DFT results

[rev-vdW-DF2] rucklidgeite (PbBi₂Te₄), ultrathin sheet, layer number N = 1: average nearest-neighbor distance = 3.142 Å, thickness between the outermost atoms = 11.41 Å, a-axis length = 4.438 Å
[SevenNet-l3i5 (machine-learned potential)] Na3LiS4 [P-6m2]: ΔEf = -0.85 eV/atom
[MACE-MPA-0 (machine-learned potential)] Pb₂ZrTiO₆ [P4mm], neutral V_{O} (next to 1 Ti), vs. pure elements, 30 atoms/cell: defect formation energy = 4.88 eV
[DFT (PBEsol)] GeSiCSn [R3m], (11-20) surface, 5.7 Å film: mean density of states in a window of roughly ±0.2 eV centred on EF = 0.468 states/eV per atom
[r2SCAN meta-GGA] CdHgZnTe₃ [C2]: V/N = 33.0 A^3/atom
[PBE+D3] Li₉Al₄ [P1̄]: mean density of states in a window of roughly ±0.4 eV centred on EF = 0.255 states/eV per atom
[DFT (PBE)] fluorite-type NiSi₂, (110) surface, film 9.6 angstroms in thickness: theoretical Eg = 0.00 eV
[r2SCAN meta-GGA] Hg2Zn3S5 [R3m], (11-20) surface, 7.8 Å film (remark: doubtful: it includes the strain energy of another functional's geometry): specific surface energy = 0.31 J/m²
[PBE+D3] In2NAs [R3m], neutral In vacancy (3-fold site), under -2% of biaxial strain in the (0001) plane (on the ordered crystal's own axes), 28-atom cell: mean density of states in a window of roughly ±0.4 eV centred on EF = 0.229 states/eV per atom
[DFT (PBEsol)] GaSc₂N₃ [P3̄m1], (101̄0) surface, film 10.9 angstroms in thickness: theoretical minimum direct band gap = 1.303 eV
[DFT (PBEsol)] NiCo₂SiGe [P3m1]: V/N = 12.0 A^3/atom
[DFT (PBEsol)] YTaO₄ [P2₁]: hole effective mass (harmonic mean over directions) = 1.880 m₀, modulus of rigidity (Hill average) = 87.81 GPa, modulus of elasticity (Hill average) = 224.4 GPa [experiment: YTaO4 (P2/c): Young's modulus 182 GPa (film, nanoindentation)]
[DFT (PBE)] NbMo3S7Se [P3m1], neutral Nb-on-Mo antisite (site 2 of 3), 36-atom cell, from the pure elements (remark: doubtful: it includes the strain energy of another functional's geometry): defect formation energy = -0.43 eV
[GFN1-xTB (tight binding)] SnSi₅C₄Ge₂ [P3m1]: mean density of states in a window of roughly ±0.4 eV centred on EF = 0.139 states/eV per atom
[DFT-LDA] Ni₂TlS₂ [I4/mmm], (100) surface, film 5.6 angstroms in thickness: work function Φ = 4.67 eV
[DFT (PBEsol)] rock-salt BaS [Fm-3m], (110) surface, 13.7 Å film: specific surface energy = 0.71 J/m²
[PBE+rVV10L] ZrSiC2 [R3m], (11-20) surface, 6.6 Å film: E_vac − E_VBM = 3.68 eV
[GFN1-xTB (tight binding)] MoWS₂Se₂ [P3m1], N_{Se} (next to 3 Mo), substituted fraction x = 1/8: theoretical width of the largest electronic gap close to EF = 0.245 eV, theoretical energy gap between occupied and unoccupied states = 0.000 eV [experiment: MoWS2Se2 (alloy, P63/mmc): optical gap 1.74 eV (nanostructure, UV-Vis absorbance)]
[PBE+D4] In₄TeSeS₂ [P3m1], neutral V_{Te}, vs. pure elements, 32 atoms/cell (remark: doubtful: it includes the strain energy of another functional's geometry): defect formation energy = 1.31 eV
[DFT-LDA] RuIrCo [P3m1], neutral Ru_{Co}, 27-site supercell (remark: doubtful): total spin magnetic moment of the cell = 4.992 μ_B
[r2SCAN meta-GGA] In2AlP3 [P-3m1], (10-10) surface, 9.9 Å film (remark: doubtful: it includes the strain energy of another functional's geometry): specific surface energy = 0.60 J/m²
[MACE-MPA-0 (machine-learned potential)] Mg₃Zn₅O₈ [Imm2], Cd_{Mg} (site 2 of 3), substituted fraction x = 1/6: substitution energy = 3.44 eV
[DFT (PBEsol)] Mg₂SSe [P4/mmm], (110) surface, film 10.6 angstroms in thickness: specific surface energy = 0.40 J/m²
[r2SCAN meta-GGA] YSc2In3N6 [C2/m], (100) surface, 7.0 Å film: CBM depth below vacuum = 2.79 eV
[DFT (PBE)] CuSe₂ [Pnnm], In_{Cu}, substituted fraction x = 1/8 (remark: doubtful: it includes the strain energy of another functional's geometry): substitution energy = -0.57 eV
[PBE+D3(BJ)] MoReSe₄ [Cm]: ΔEf = -0.41 eV/atom
[DFT (PBE)] WMoSi4 [C2/m], (100) surface, 3.9 Å film (remark: doubtful: it includes the strain energy of another functional's geometry): specific surface energy = 2.42 J/m²
[r2SCAN meta-GGA] In₄Se₃S [C2/m], ultrathin sheet, layer number N = 1 (remark: doubtful): E_vac − E_VBM = 6.35 eV
[PW91] Si₄Ge₃C [P4̄3m]: mean density of states in a window of roughly ±0.4 eV centred on EF = 0.098 states/eV per atom, ΔE_mix vs. F4̄3m SiC and F4̄3m SiGe = 269.8 meV per atom
[r2SCAN meta-GGA] Si₇Ge [P4̄3m], neutral V_{Si} (next to 4 Si), 32-atom cell, Ge-rich growth conditions: defect formation energy = 3.88 eV
[SevenNet-0 (machine-learned potential)] sudburyite (PdSb) [P6₃/mmc]: V/N = 21.1 A^3/atom [experiment: volume 20.10 Å³/atom (diffraction)]
[r2SCAN meta-GGA] TiW6 [C2/m], (110) surface, 8.6 Å film: work function Φ = 4.57 eV